| Crystal | Symmetry | Method | Volume [Å³ per atom] | observed |
|---|---|---|---|---|
| orthorhombic antimony selenoiodide | No. 62 | PBE+D3(BJ) | 30.7 | volume 31.15 Å³/atom (diffraction) |
| tetragonal GaHgInTe₄ | No. 82 | SCAN | 33.4 | - |
| monoclinic Al₃SiTi₂ | No. 6 | MACE-MPA-0 (machine-learned potential) | 15.4 | - |
| delta-gallium selenide | - | rev-vdW-DF2 | 25.0 | volume 24.41 Å³/atom (diffraction) |
| MgZnO2 | Pmc21 | DFT (PBE) | 12.3 | - |
| monoclinic ordered Sn₀.₅Si₂.₅N₄ | No. 6 | PET-OMat-S+D3(BJ) (machine-learned potential) | 11.3 | - |
| hexagonal tungsten disulfide | No. 194 | rev-vdW-DF2 | 18.0 | volume 17.68 Å³/atom (diffraction) |
| trigonal GaInN₃Sc | No. 156 | PET-OMat-S+D3(BJ) (machine-learned potential) | 11.2 | - |
| LiI | Fm-3m | DFT (PBEsol) | 25.8 | volume 27.00 Å³/atom (diffraction) |
| tetragonal Cd₂OS | No. 123 | MACE-MPA-0 (machine-learned potential) | 17.0 | - |
| trigonal MgO₃Zn₂ | No. 156 | MACE-MPA-0 (machine-learned potential) | 12.4 | - |
| hexagonal ILa₅Sn₃ | No. 193 | MACE-MPA-0 (machine-learned potential) | 33.0 | volume 31.45 Å³/atom (diffraction) |
| hexagonal AgMgY | No. 189 | r2SCAN meta-GGA | 23.5 | volume 23.37 Å³/atom (diffraction) |
| orthorhombic AuIP₂ | No. 51 | DFT (PBEsol) | 23.5 | - |
| rock-salt GaN | Fm-3m | revPBE+D3(BJ) | 9.5 | GaN (P63mc): volume 11.52 Å³/atom (diffraction) |
| LiGaS2 | R3m | DFT (PBE) | 18.4 | LiGaS2 (Pna21): volume 19.90 Å³/atom (diffraction) |
| Al5P3As2 | R3m | PET-OMAD-S+D3(BJ) (machine-learned potential) | 20.8 | - |
| rhombohedral GaO₃Sc | No. 148 | SevenNet-l3i5 (machine-learned potential) | 11.0 | - |
| Ru2RhAl3 | P-3m1 | rVV10 | 13.8 | - |
| rhombohedral BiSbTe₃ | No. 160 | r2SCAN+D3(BJ) | 33.8 | - |
| corundum-type indium oxide | - | r2SCAN meta-GGA | 12.8 | volume 12.61 Å³/atom (diffraction) |
| rhombohedral Sb₂SeTe₂ | No. 160 | PET-MAD-S 1.6+D3(BJ) (machine-learned potential) | 30.7 | Sb2SeTe2 (R-3m): volume 30.32 Å³/atom (302 K, diffraction) |
| orthorhombic O₅TiW | No. 31 | r2SCAN meta-GGA | 13.2 | - |
| Cd3ZnTe2Se2 | Cmm2 | Stillinger-Weber (force field) | 29.3 | - |
| trigonal bismuth telluroiodide | No. 156 | PET-OMAD-S+D3(BJ) (machine-learned potential) | 34.2 | - |
| rhombohedral ordered Mg₀.₅Cd₀.₅Sn₀.₅Ge₀.₅O₃ | No. 146 | DFT (PBEsol) | 11.0 | - |
| monoclinic Al₁₀CuLiO₁₆ | No. 10 | rigid-ion Morse (force field) | 8.5 | - |
| orthorhombic GeNiTi | No. 62 | MACE-MPA-0 (machine-learned potential) | 14.1 | - |
| monoclinic CdO₆TaV | No. 8 | SevenNet-0 (machine-learned potential) | 13.1 | - |
| orthorhombic Co₂MnNi₂W₃ | No. 42 | DFT-LDA | 11.9 | - |
| LaScBiAlO6 | R3 | DFT-LDA | 12.7 | - |
| rhombohedral BiSbSnTe₄ | No. 160 | DFT-LDA | 31.5 | - |